Simulation summary

When Mg2Zn2STe3 [Pmm2] is calculated with DD-r2SCANH+SOC, the computed bandgap is 2.47 eV. When Mo<sub>2</sub>BSi [P6<sub>3</sub>/mmc] is calculated with DFT-PBEsol, the mean atomic volume is 12.8 Å^3/atom. When Mo3Ge4Si2 [C222] is calculated with PET-MAD-S 1.6 (machine-learned potential), the E<sub>form</sub> is -0.18 eV/atom. We ran DFT (LDA) on MgHfPtZn [F-43m] and found that its minimum optical phonon frequency ω<sub>min</sub> at the Γ point (imaginary modes negative) is 100.8 cm⁻¹. When TaRuCu2 [I4/mmm] is calculated with DFT-PBEsol, the resistivity ρ at 300 K is 16.9 μΩ-cm. We ran DFT-PBEsol on K<sub>2</sub>AgSb [Cmcm] (-0.75% [100] uniaxial strain) and found that its mean atomic volume is 32.9 Å^3/atom. In the lab, unstrained K2AgSb (C2221) shows a volume of 33.97 Å³/atom (diffraction). When K2PbS2O8 [R-3m] is calculated with MACE-MPA-0 (machine-learned potential), the mean atomic volume is 15.1 Å^3/atom. In the lab, it shows a volume of 13.72 Å³/atom (diffraction). We ran rev-vdW-DF2 on Ni4AuGa3 [P4/mmm] (remark: doubtful: it includes the strain energy of another functional's geometry) and found that its E<sub>form</sub> is -0.30 eV/atom. When Ti<sub>6</sub>CuRu<sub>2</sub>Zn<sub>3</sub> [Cmmm] is calculated with DFT-HSE06, the computed bandgap is 0.00 eV. When AgNi<sub>2</sub>InSb [P3m1] is calculated with DFT-HSE06 (remark: doubtful: it includes the strain energy of another functional's geometry), the E<sub>form</sub> is -0.17 eV/atom. We ran r2SCAN+D3(BJ)-ATM on ScHfPtPd [F-43m] and found that its E<sub>form</sub> is -0.99 eV/atom. We ran TM on Sc<sub>3</sub>Zr<sub>2</sub>TiCo<sub>6</sub> [Cmmm] and found that its total magnetic moment per atom is 0.30 μB/atom. We ran DFT-r2SCAN on Nb4RuAlN2 [P-6m2] and found that its phonon-limited basal-plane resistivity at 300 K is 66.49 μΩ-cm, its c-axis resistivity due to electron-phonon scattering at 300 K is 221.2 μΩ-cm, its electron-phonon interaction constant lambda is 1.015 and its electronic MFP λ<sub>e</sub> (T = 300 K) is 2.074 nm. We ran rVV10 on AuSbO4 [C2/c] and found that its bulk elastic modulus is 37 GPa. When Cs<sub>2</sub>LiInCl<sub>6</sub> [P-3m1] (-0.75% [1-100] uniaxial strain) is calculated with DFT-HSE06, the unit cell dimension a is 7.396 Å, the lattice parameter c is 6.302 Å, the theoretical density is 3.322 g/cc, the mean distance to the closest neighbouring atom is 2.763 Å, the min. Cl–1NN distance is 2.521 Å and the largest Cl–ligand distance in the first coordination shell is 2.588 Å. When CsLiSe [P4/nmm] is calculated with DFT-PBEsol, the E<sub>form</sub> is -1.21 eV/atom. When K2PbZnF6 [Fm-3m] is calculated with DFT-PBEsol, the average electron effective mass is 0.68 mₑ. We ran DFT-HSE06 on Sc<sub>2</sub>HfIr<sub>2</sub> [P-3m1] (+1.5% [11-20] uniaxial strain) and found that its minimum optical phonon frequency ω<sub>min</sub> at the Γ point (imaginary modes negative) is 122.5 cm⁻¹. We ran MEAM (force field) on δ-Pd<sub>2</sub>Al<sub>3</sub> (at 4.5 gigapascals) (remark: without LO-TO splitting) and found that its top zone-centre optical mode is 344 cm⁻¹. We ran HISS+SOC on Ba4Cd4SiGe3 [I4mm] and found that its mean atomic volume is 28.8 Å^3/atom. When Sc<sub>3</sub>GaO<sub>6</sub> [R-3] is calculated with r2SCAN+D3(BJ), the mean atomic volume is 11.3 Å^3/atom. We ran DFT-r2SCAN on La<sub>2</sub>Rh<sub>4</sub>NiPdB<sub>2</sub> [I4/mmm] (+1.5% [001] uniaxial strain) and found that its unit cell dimension a is 6.011 Å, its lattice parameter c is 8.526 Å, its theoretical density is 9.446 g/cc, its mean distance to the closest neighbouring atom is 2.284 Å, its min. Ni–1NN distance is 2.030 Å and its largest Ni–ligand distance in the first coordination shell is 2.030 Å. When Ni<sub>5</sub>AuSn<sub>6</sub> [R-3] (ε<sub>biax</sub> = -0.75% in the (0001) plane) is calculated with DFT-r2SCAN, the unit cell dimension a is 6.913 Å, the lattice parameter c is 15.43 Å, the theoretical density is 9.381 g/cc, the mean distance to the closest neighbouring atom is 2.557 Å, the min. Au–1NN distance is 2.583 Å and the largest Au–ligand distance in the first coordination shell is 2.773 Å. When Sr4Bi2O [I4/mmm] is calculated with MACE-MPA-0 (machine-learned potential), the highest Γ-point phonon frequency of the simulation cell is 241.8 cm⁻¹.